Q: What does GW (G0W0@PBE) give for InBr (Pm3̄m)?
A: The calculated direct band gap is 1.892 eV.
When InBr (Cmcm) is measured, the smallest direct gap is 2.33 eV (2 K, polarised reflection).

Q: What does DFT-HSE06 give for brookite (TiO₂)?
A: The calculated direct band gap is 3.791 eV.
Measurements on it find a band gap of 3.2 eV (brookite).

Task: estimate the HSE06@PBE result for AlB2N3 (Cm) (at 3 GPa).
Answer: calculated direct band gap 4.791 eV

Task: estimate the DFT-PBEsol result for a 2D form of SnSiS₂Se₂ (on the lattice of SnGeS2Se2).
Answer: calculated direct band gap 0.597 eV

Task: estimate the HSE06@PBE result for LiPS₃ (C2/m) (+2% uniaxial strain along [010]).
Answer: calculated direct band gap 3.208 eV

Q: What does DFT (LDA) give for ordered SnS₀.₅Se₀.₅ (Pmn2₁) (+3% biaxial strain in the (010) plane, other dimensions held)?
A: The calculated direct band gap is 0.989 eV.

Task: estimate the DFT-PBE result for a 2D form of ordered GaTe₀.₅Se₀.₅ (-0.5% biaxial strain in its plane).
Answer: calculated direct band gap 1.245 eV

Q: What does DFT-PBEsol give for cubic perovskite CsCdF₃?
A: The calculated direct band gap is 4.296 eV.

Q: What does mBJ give for Ba₂YTaO₆ (P4/mmm)?
A: The calculated direct band gap is 3.742 eV.
Experiment gives Ba2YTaO6 (Fm-3m) a band gap of 4.6 eV (powder, diffuse reflectance).

Task: estimate the HSE06@PBE result for CsPbI₃ (I4/mcm) (+3.6% uniaxial strain along [100]).
Answer: calculated direct band gap 1.874 eV

Task: estimate the HSE06@PBE result for Ga4TeSeS2 (P3m1) (-0.8% biaxial strain in the (0001) plane).
Answer: calculated direct band gap 1.042 eV

Task: estimate the PBE0 result for RbAg₃O₂ (P3̄m1).
Answer: calculated direct band gap 3.285 eV